Crystal	Space group	System	Method	Remark	Result	experiment
In$_{3}$La	Pm-3m	-	vdW-DF-C09	-	calculated band-gap energy 0.0 eV	band gap = 0 eV (AuCu3 type, a metal, no gap)
ordered CaTe$_{0.25}$S$_{0.75}$	Pm-3m	-	SCAN	-	volume 25 A^3/atom	-
BiLi$_{2}$Na	Fm-3m	with the lattice vectors of NaLi$_{2}$Sb	WC	-	hole effective mass m$_{h}$* harmonically averaged over directions 0.140 m_0	-
Ag$_{2}$GaSc	Fm-3m	-	DFT-LDA	-	lowest Γ-point phonon frequency excluding acoustic modes (imaginary reported as negative) 104.7 cm-1	-
Ge$_{4}$TaW	P4/mmm	-	DFT (PBE)	-	N(E) within ~0.2 eV of E$_{F}$ 0.304 states/eV per atom	-
wurtzite TeZn	P6$_{3}$mc	-	PW91	doubtful: it includes the strain energy of another functional's geometry	energy relative to zinc blende 6.87 meV atom⁻¹	-
Pt	-	(001) plane strained biaxially by +3%	GFN1-xTB (tight binding)	-	ΔE vs. the undeformed cell -4.047 meV atom⁻¹; average in-plane stress (tensile positive) -0.038 GPa	-
α-LiMgP	-	-	DFT (PBEsol)	-	bulk modulus 56 GPa	-
zinc-blende BP	F-43m	-0.75% biaxial strain in the (110) plane	HSE06@PBE	-	calculated lowest direct bandgap 4.239 eV	BP (F-43m): smallest direct gap = 4.25 eV (film, photo- and electroreflectance)
CaSTe$_{4}$	Cmcm	-	r2SCAN meta-GGA	-	volume 37 A^3/atom	-
hexagonal NiSe	P6$_{3}$/mmc	-	DFT (PBEsol)	-	N(E) within ~0.2 eV of E$_{F}$ 0.619 states/eV per atom; arithmetic mean of the Voigt and Reuss shear moduli 30.17 GPa; Young's modulus (Voigt–Reuss–Hill average) 84.37 GPa; elastic tensor component C$_{11}$ 188.7 GPa; elastic tensor component C$_{12}$ 130.6 GPa; elastic tensor component C$_{13}$ 100.6 GPa	-
PtCoO2	R-3m	-	r2SCAN meta-GGA	doubtful	Drude plasma energy ħω_p along the c axis 0.123 eV; ρλ product along [001] 34040 10⁻¹⁶ Ω m²	-
KLiTe	P4/nmm	-	PET-OMat-S (machine-learned potential)	-	E$_{form}$ -1.1 eV atom⁻¹	-
AlN$_{3}$Sc$_{2}$	P-3m1	+3% (10-10) biaxial strain, out-of-plane dimension fixed	PBE0	-	calculated band-gap energy 2.2 eV	-
L12 Rh$_{3}$Ti	-	-	DFT (PBEsol)	doubtful	dimensionless electron–phonon coupling λ$_{el}$-ph 0.390	-
antifluorite K$_{2}$Te	-	(001) plane strained biaxially by +1%	DFT (PBE)	-	volume 47 A^3/atom	unstrained K2Te (Fm-3m): volume = 45.15 Å³/atom (diffraction)
BeTe$_{4}$Zn$_{3}$	P-43m	-	DFT (PBEsol)	-	arithmetic mean of the Voigt and Reuss shear moduli 27.36 GPa; Young's modulus (Voigt–Reuss–Hill average) 70.05 GPa; maximum phonon frequency at Γ (simulation cell) 429.3 cm-1; energy of mixing ΔE$_{mix}$ (reference states: ZnTe and BeTe, both in space group F-43m) 11.63 meV atom⁻¹; Poisson's ratio (Voigt–Reuss–Hill average) 0.280; aggregate compressional wave velocity V$_{P}$ 3.990 km/s	-
YGaN2	P-4m2	-	r2SCAN meta-GGA	-	lattice constant a 3.474 Å; lattice parameter c 4.857 Å; mass per unit volume 5.288 g/cm3; mean NN distance 2.073 Å; distance from gallium to the closest atom in its first coordination shell 2.023 Å; distance from Ga to its farthest first-shell neighbor 2.023 Å	-
cubic BiK$_{3}$	Fm-3m	at 1.5 GPa	DFT (PBEsol)	doubtful	hole effective mass m$_{h}$* harmonically averaged over directions 0.268 m_0	-
GeSi$_{4}$Sn	I-4m2	(001) plane strained biaxially by +1.5%	DFT (PBE)	-	ΔE vs. the undeformed cell 3.882 meV atom⁻¹; average in-plane stress (tensile positive) 1.861 GPa	-
B$_{2}$NP	P3m1	at 1.5 GPa	DFT (PBEsol)	doubtful: the gap is so narrow that the bands may be crossed or inverted	calculated band-gap energy 0.1 eV	-
delafossite AlCuO$_{2}$	R-3m	(0001) plane strained biaxially by -2%	PET-OMat-S (machine-learned potential)	-	average κ$_{L}$ at room temperature 64.19 W/m·K; phonon thermal conductivity κ$_{ph}$ in the plane normal to c at room temperature 59.03 W/m·K; κ$_{L}$,c(300 K) 74.51 W/m·K; isotopically pure lattice thermal conductivity κ$_{pure}$ at room temperature, averaged over x, y and z 65.06 W/m·K	unstrained AlCuO2 (delafossite, R-3m): thermal conductivity = 3.5 W/(m K) (298 K)
Pd2AuSbSn	P3m1	-	DFT (PBEsol)	without LO-TO splitting	highest optical phonon frequency at Γ 195 cm-1	-
otavite (CCdO$_{3}$)	-	-	DFT (PBEsol)	-	elastic tensor component C$_{13}$ 78.95 GPa; elastic tensor component C$_{33}$ 101.7 GPa; elastic tensor component C$_{44}$ 34.94 GPa; Poisson's ratio (Voigt–Reuss–Hill average) 0.347; aggregate compressional wave velocity V$_{P}$ 5.486 km/s; transverse sound velocity v$_{t}$ of the polycrystalline aggregate 2.652 km/s	-
InSb	-	at 4 GPa	DFT (PBEsol)	-	aggregate compressional wave velocity V$_{P}$ 3.815 km/s; transverse sound velocity v$_{t}$ of the polycrystalline aggregate 1.842 km/s; Debye temperature from elastic constants 194.0 K	InSb (F-43m) at ambient pressure: longitudinal speed of sound = 3.8 km/s, transverse speed of sound = 1.91 km/s (293 K), Debye temperature = 205 K (from elastic constants, ultrasonic elastic constants at low temperature)
Cu$_{3}$Ga$_{2}$O$_{6}$Sc	C2/m	-	DFT (PBEsol)	-	conduction-band effective mass 0.57 m_0	-
clausthalite (PbSe)	-	-	DFT (PBEsol)	without LO-TO splitting	highest optical phonon frequency at Γ 50 cm-1	zone-centre TO phonon = 44.4 cm⁻¹ (rock-salt)
AgNi$_{2}$Sn	Fm-3m	-	MACE-MPA-0 (machine-learned potential)	-	arithmetic mean of the Voigt and Reuss shear moduli 31.29 GPa; Young's modulus (Voigt–Reuss–Hill average) 86.98 GPa; elastic tensor component C$_{11}$ 142.2 GPa; elastic tensor component C$_{12}$ 126.2 GPa; elastic tensor component C$_{44}$ 70.41 GPa; Poisson's ratio (Voigt–Reuss–Hill average) 0.390	-
NTi	-	-	r2SCAN meta-GGA	-	electrical resistivity at 300 K 17 μΩ-cm	resistivity = 25 μΩ cm (face-centred cubic, 298 K)
ordered Cd$_{0.5}$Hg$_{0.5}$Te	R3m	-	revTPSS	doubtful: the gap is so narrow that the bands may be crossed or inverted	calculated lowest direct bandgap 0.030 eV	-
CrB-type BNb	-	uniaxially strained by +1% along [010], zero transverse strain	SevenNet-0 (machine-learned potential)	-	lowest Γ-point phonon frequency excluding acoustic modes (imaginary reported as negative) 127.5 cm-1	-
fcc Li	-	-	SevenNet-l3i5 (machine-learned potential)	-	elastic tensor component C$_{11}$ 11.35 GPa; elastic tensor component C$_{12}$ 13.07 GPa; elastic tensor component C$_{44}$ 8.19 GPa	-